Simulation summary

formula & symmetry & functional & average volume per atom [Å^3/atom] & lab value \\
\hline
monoclinic Tl4Te2Se5 & Cm, #8 & r2SCAN+rVV10 & 31.4 & - \\
Bi2Pd3O8 & C2/m & DFT (r2SCAN) & 13.8 & - \\
tetragonal YIr2Sn2 & P4/nmm, #129 & DFT (r2SCAN) & 21.0 & - \\
orthorhombic CaCu2AlSi & Imm2, #44 & DFT (r2SCAN) & 16.9 & - \\
monoclinic PdSb3Se6 & P2_1/m, #11 & r2SCAN+rVV10 & 26.7 & - \\
cubic PrOs2 & Fd-3m, #227 & DFT (r2SCAN) & 19.0 & volume = 18.75 Å³/atom (diffraction) \\
ScNi3Ge2 & P63/mmc & DFT (r2SCAN) & 13.8 & - \\
rhombohedral LaAcAs2 & R-3m, #166 & r2SCAN+rVV10 & 31.2 & - \\
orthorhombic Cs2PdSb2 & Cmcm, #63 & r2SCAN+rVV10 & 38.4 & - \\
HgCl2 & Pnma & r2SCAN+rVV10 & 26.4 & volume = 27.37 Å³/atom (diffraction) \\
ZnGaAlTe2Se2 & C2 & r2SCAN+rVV10 & 27.1 & - \\
cubic TiNiPdGa & F-43m, #216 & DFT (r2SCAN) & 13.8 & - \\
monoclinic Ba3Cu2Sn4 & C2/m, #12 & DFT (r2SCAN) & 32.0 & - \\
triclinic CsCuICl6 & P1, #1 & r2SCAN+rVV10 & 30.2 & - \\
triclinic C11H8Fe2O8S3 & P-1, #2 & r2SCAN+rVV10 & 12.5 & - \\
orthorhombic Li2CdGeF8 & Cmmm, #65 & DFT (r2SCAN) & 11.6 & - \\